DFT results

We ran DD-RSH-CAM on Ruddlesden-Popper SnBa2O4 (space group I4/mmm, no. 139) (+1.6% biaxial strain in the (001) plane, other dimensions held) and found that its computed band gap is 5.49 eV. When CsBe4P3 (space group P4/mmm) is calculated with GLLB-SC, the computed band gap is 1.68 eV. When Al2GaN3 (space group Imm2, no. 44) is calculated with MGGAC, the computed band gap is 4.14 eV. Measurements on Al2GaN3 (alloy, P63mc) find a band gap of 4.87 eV (film, optical transmittance and reflectance). We ran HSE06+D3(BJ) on C2F6O3 (space group P-1, no. 2) and found that its computed band gap is 7.79 eV. When Ga3Cu2La (space group P6/mmm, no. 191) (-1.6% biaxial strain in the (10-10) plane) is calculated with HISS, the computed band gap is 0.00 eV. We ran HSE06 on Y3SbBi2 (space group P-3m1, no. 164) and found that its computed band gap is 0.00 eV. When ZnPbAsSb (space group Cc) (on the lattice of ZnSnAsSb) is calculated with r2SCAN, the computed band gap is 0.00 eV. We ran mBEEF on Ti2LaKO6 (space group C2/m, no. 12) (+2% uniaxial strain along [010], other dimensions held) and found that its computed band gap is 4.00 eV. When ordered Ca2AsBr0.5I0.5 (space group R-3m, no. 166) (+3% shear strain between [11-20] and [1-100]) is calculated with PBEsol, the computed band gap is 1.26 eV. When HfSe2IBr (space group C2) is calculated with GW (G₀W₀@HSE06), the computed band gap is 2.68 eV. When Mo8Ta (space group I4/mmm, no. 139) is calculated with PBEsol, the computed band gap is 0.00 eV. When Al4NAs2Sb (space group I-4, no. 82) (on the lattice of Ga4NAs2Sb) is calculated with HSE06, the computed band gap is 0.66 eV. When CdSb2 (space group Pna2_1, no. 33) is calculated with HSE06, the computed band gap is 1.18 eV. We ran HSE06 on Al3BP4 (space group Amm2, no. 38) and found that its computed band gap is 1.70 eV. When AuCa (space group Cmcm) is calculated with HSE06, the computed band gap is 0.00 eV. We ran vdW-DF-cx on Au3Rh2IrFe6 (space group C2/m, no. 12) and found that its computed band gap is 0.00 eV. We ran HSE06 on AuNiZn4 (space group P4/mmm, no. 123) (on the lattice of Pt4NiAu) and found that its computed band gap is 0.00 eV. We ran HSE06 on NbTaHfC3 (space group P3m1, no. 156) (-1.2% biaxial strain in the (11-20) plane) and found that its computed band gap is 0.00 eV. We ran DD-RSH-CAM on GaAl5N6 (space group P3m1) and found that its computed band gap is 4.94 eV. We ran PBEsol+DMFT on MoRu2Al (space group P4/mmm) and found that its computed band gap is 0.00 eV. We ran HSE06 on LaCoNiAs2 (space group I-4m2) (-2% uniaxial strain along [001]) and found that its computed band gap is 0.00 eV. When Sr2HgO2Cl2 (space group C2/m) (-1% biaxial strain in the (001) plane) is calculated with HSE06, the computed band gap is 5.02 eV. We ran r2SCAN on HfMg2O4 (space group Pbam, no. 55) and found that its computed band gap is 4.86 eV. We ran r²SCAN+SOC on SnNi (space group P6/mmm, no. 191) and found that its computed band gap is 0.00 eV. When NiAs-type MgSe (space group P63/mmc) (+3% biaxial strain in the (0001) plane) is calculated with PBEsol, the computed band gap is 1.87 eV. When unstrained MgSe (zinc blende, F-43m) is measured, the band gap is 4.05 eV (300 K). We ran HSE06 on SrKP (space group F-43m, no. 216) and found that its computed band gap is 1.95 eV. We ran LDA on hexagonal CrSi2 (+1.5% uniaxial strain along [11-20]) and found that its computed band gap is 0.29 eV. Measurements on unstrained CrSi2 (C40, P6222) find a band gap of 0.35 eV (thermal gap, resistivity and Hall effect). When AgCuBa2O3 (space group Cm, no. 8) is calculated with HSE06, the computed band gap is 3.19 eV. We ran rMGGAC on MgCN2 (space group R-3m, no. 166) (-0.5% uniaxial strain along [0001]) and found that its computed band gap is 4.77 eV. When AlZnBa2 (space group P4/mmm, no. 123) is calculated with HSE06, the computed band gap is 0.00 eV. We ran WC on InP and found that its computed band gap is 0.50 eV. Experiment gives it a band gap of 1.42 eV (Varshni fit to 0 K). When CdZn2TeSe2 (space group Cm) is calculated with HSE06, the computed band gap is 1.87 eV.